Computed values

ZrPt4Hg4 in I4/mmm
functional: MACE-MPA-0 (machine-learned potential)
bulk elastic modulus: 140 GPa

HfTiB4 in I-4m2, (100) surface, 9.5 Å film
functional: PBEsol
E$_{vac}$ − E$_F$: 4.65 eV

Li$_2$BF$_5$ in Fddd, No. 70, silicon substitutional on boron, 1 in 4
functional: PBEsol
remark: doubtful: it relaxed to a cell whose proportions differ from the given one's by over 8%
calculated largest spacing between adjacent energy levels near the Fermi level: 2.983 eV
calculated ε(lowest unoccupied) − ε(highest occupied): 1.722 eV

Sc2CdSnO6 in R3, Zr substituting for Sc (site 2 of 2), 1 in 8
functional: r2SCAN+D3(BJ)
ΔE$_{sub}$: 1.51 eV

BaRh$_3$Ge$_2$ in P6/mmm, No. 191, arsenic substitutional on germanium, 1 in 12
functional: r2SCAN+SOC
remark: doubtful: it includes the strain energy of another functional's geometry
ΔE$_{sub}$: -0.17 eV

stannite copper zinc germanium sulfide, cobalt substitutional on copper, 1 in 10
functional: DD-r2SCANH
calculated ε(lowest unoccupied) − ε(highest occupied): 0.878 eV
net spin magnetization integrated over the cell: 2 μB
highest spin magnetic moment among all atomic sites: 1.880 μB

PbTe3 in P4/nmm, P substituting for Te (next to 6 Te), 1 in 24
functional: HSE06
remark: doubtful: it includes the strain energy of another functional's geometry
ΔE$_{sub}$: 0.74 eV

ScAg2GaS4 in I-4, Hg substituting for Ga, 1 in 5
functional: HSE06
remark: doubtful: it includes the strain energy of another functional's geometry
ΔE$_{sub}$: 3.19 eV

MgHgSe$_2$ in P1, No. 1, gold substitutional on mercury (site 2 of 2), 25% Au
functional: PBEsol
remark: doubtful: the moment doesn't fit the electron count, so bands are partly filled on this k-mesh
net spin magnetization integrated over the cell: 0.580 μB
highest spin magnetic moment among all atomic sites: 0.124 μB

Ir$_2$Si (001) in Pnma, No. 62, 11.5 Å film
functional: PBEsol
density of states within about 0.2 eV of the Fermi energy: 0.634 states/eV per atom

ThNiSi in I4$_1$md, No. 109
functional: MVS
density of states within about 0.2 eV of the Fermi energy: 0.801 states/eV per atom

YIn$_3$Te$_4$ in R$\bar{3}$m, No. 166, neutral indium vacancy (site 2 of 2), 32-atom cell
functional: LDA
density of states within about 0.4 eV of the Fermi energy: 0.256 states/eV per atom

RhCo$_2$Ni in I4/mmm, No. 139
functional: vdW-DF2
density of states within about 0.2 eV of the Fermi energy: 1.328 states/eV per atom
average electron speed at the Fermi level: 2.359 10⁵ m/s
spin polarisation near the Fermi level: -52.86 %
highest spin magnetic moment among all atomic sites: 1.711 μB

Mg$_3$Y$_3$IrPt$_2$ in P31m, No. 157
functional: r2SCAN
density of states within about 0.4 eV of the Fermi energy: 0.638 states/eV per atom

Hg$_6$S$_5$Te in C2, No. 5
functional: LDA
calculated largest spacing between adjacent energy levels near the Fermi level: 0.690 eV
calculated ε(lowest unoccupied) − ε(highest occupied): 0.690 eV

Au$_8$Ag$_3$ (100) in C2/m, No. 12, 4.4 Å film
functional: HSE06
density of states within about 0.2 eV of the Fermi energy: 0.230 states/eV per atom

Pb4SnSe3TeS in Pm
functional: r2SCAN
remark: doubtful: it includes the strain energy of another functional's geometry
E$_{form}$: -0.56 eV/atom

potassium tantalate (KTaO$_3$) in Pm$\bar{3}$m, No. 221, lithium substitutional on tantalum, 1 in 8
functional: PBEsol+SOC
net spin magnetization integrated over the cell: 3.994 μB
highest spin magnetic moment among all atomic sites: 0.371 μB
magnitude of the largest atomic orbital magnetic moment: 0.009 μB

HfSn4SSe9 in Cm, sheet, 2 layers
functional: HSE06+D3
avg. NN distance r$_{NN}$: 2.662 Å
thickness excluding van der Waals radii: 9.652 Å
mean layer spacing: 6.380 Å

titanium disilicide (TiSi$_2$) in P3$_2$12, No. 153, gallium substitutional on titanium, 1 in 9
functional: PBEsol
density of states within about 0.4 eV of the Fermi energy: 0.397 states/eV per atom

trirutile Ta$_2$VO$_6$, zirconium substitutional on tantalum, 1 in 8
functional: PBEsol
remark: not the ground state
net spin magnetization integrated over the cell: 11 μB
highest spin magnetic moment among all atomic sites: 1.871 μB

Sr2RuGa3 in P63/mmc
functional: r2SCAN
cell length a: 5.837 Å
lattice constant c: 8.781 Å
D$_{calc}$: 6.222 g/cc
avg. NN distance r$_{NN}$: 2.828 Å
minimum interatomic distance: 2.627 Å

MgZrF6 in Fm-3m, V substituting for Zr, 1 in 4
functional: PBEsol+SOC
calculated largest spacing between adjacent energy levels near the Fermi level: 3.446 eV
calculated ε(lowest unoccupied) − ε(highest occupied): 0.000 eV

Sr$_2$TiO$_3$F$_2$ (100) in P4/nmm, No. 129, 7.5 Å film
functional: HSE12s
calculated band-gap energy: 5.31 eV
measured: bulk Sr2TiO3F2 (P4/nmm): band gap = 3.36 eV (powder, 295 K, diffuse reflectance)